DFT results

crystal; symmetry; system; functional; remark; result; experiment
monoclinic iron silver copper oxide (FeAg2CuO4); No. 10; under +2.25% shear between [010] and [001]; PET-OMat-S (machine-learned potential); doubtful: it relaxed to a cell whose proportions differ from the given one's by over 8%; "energy relative to the unstrained cell 0.306 meV/atom; shear stress 0.358 GPa"; -
alpha-ferric oxide; -; under 2.5 GPa pressure; DFT (PBEsol); -; magnetic moment 0.4 μB/atom; Fe2O3 (α (hematite), R-3c) at ambient pressure: saturation moment per atom 0.002 μB (in a saturating field, along perpendicular to [111], weak ferromagnetic moment of canted antiferromagnet)
orthorhombic manganese cobalt silicide (Mn2Co3Si); No. 65; +1.5% biaxial strain parallel to (001); DFT (PBEsol); -; volume 11 Å³/atom; -
orthorhombic lanthanum copper nitride (La2CuN3); No. 71; -; DFT (PBEsol); -; volume 15 Å³/atom; -
monoclinic cesium calcium zinc sulfide (Cs2CaZn2S4); No. 12; [010] axis strained uniaxially by -1%; DSH+SOC; -; calculated smallest direct gap 4.489 eV; -
hexagonal GaInO3; -; -; HSE06 hybrid DFT; -; calculated band gap 3.3 eV; GaInO3 (β-Ga2O3 type, C2/m): band gap 3.3 eV (approximate)
monoclinic magnesium mercury sulfide (MgHgS2); No. 8; +2% biaxial strain parallel to (001); HSE06 hybrid DFT; -; volume 25 Å³/atom; -
cubic Au-Cu compound AuCu; No. 221; +1.2% biaxial strain parallel to (001); SG4; -; volume 14 Å³/atom; unstrained AuCu (P4/mmm): volume 14.39 Å³/atom (diffraction)
orthorhombic Lu2SSe2; No. 71; -; SCAN; -; electron effective mass 0.38 m_e; -
hexagonal Y-Ni-Ag-Al compound Y3Ni2AgAl3; No. 189; -; SevenNet-0 (machine-learned potential); -; bulk modulus 82 GPa; -
PtPd2Zn6; C2/m; -0.75% biaxial strain in the (001) plane; vdW-DF-C09; -; density of states within about 0.2 eV of the Fermi level 0.253 states/eV per atom; -
orthorhombic rubidium aluminum sulfide (RbAlS2); No. 71; -; DFT-LDA; -; calculated smallest direct gap 2.873 eV; -
triclinic C4H10N4S2; No. 2; under 4 GPa pressure; rVV10; doubtful; hole mass (harmonic mean over directions) 1.964 m_e; -
tetragonal AlAu2BO4; No. 82; -; DFT (PBEsol); -; formation energy -1.4 eV/atom; -
triclinic strontium telluride (Sr2Te3); No. 2; -; MGGAC; doubtful; hole mass (harmonic mean over directions) 0.786 m_e; -
rhombohedral Ga2BaGeO6; No. 148; R-3-type order, 67% pairs of dissimilar atoms; MACE-MPA-0 (machine-learned potential); -; volume 14 Å³/atom; -
rhombohedral strontium tin hafnium oxide (SrSnHf2O6); No. 146; -; DFT-LDA; -; hole mass (harmonic mean over directions) 1.205 m_e; -
NiSe2; C2/m; +3.6% biaxial strain in the (001) plane; r2SCAN meta-GGA; -; calculated band gap 0.0 eV; -
tetragonal Ba-Ca-Pb compound BaCaPb; No. 129; -; PET-OMat-S (machine-learned potential); -; "elastic constant C44 11.64 GPa; Poisson's ratio (Hill average) 0.258; longitudinal speed of sound in a polycrystal 2.840 km/s; transverse speed of sound in a polycrystal 1.623 km/s; elastic Debye temperature 156.1 K"; -
rhombohedral Cu-Au-Sn compound Cu3AuSn6; No. 166; -; r2SCAN meta-GGA; -; formation energy 0.0 eV/atom; -
MnPtS2; R-3m; -; DFT (PBEsol); -; magnetic moment 0.5 μB/atom; -
Co2ZrSi2; I4/mmm; -1.5% biaxial strain in the (100) plane; MACE-MPA-0 (machine-learned potential); -; volume 13 Å³/atom; -
monoclinic zirconium nickel silicide (ZrNiSi3); No. 10; -; HSE06 hybrid DFT; -; formation energy -0.7 eV/atom; -
tetragonal Ta-Ti-Ru compound Ta6TiRu; No. 139; -; r2SCAN meta-GGA; -; density of states within about 0.2 eV of the Fermi level 0.978 states/eV per atom; -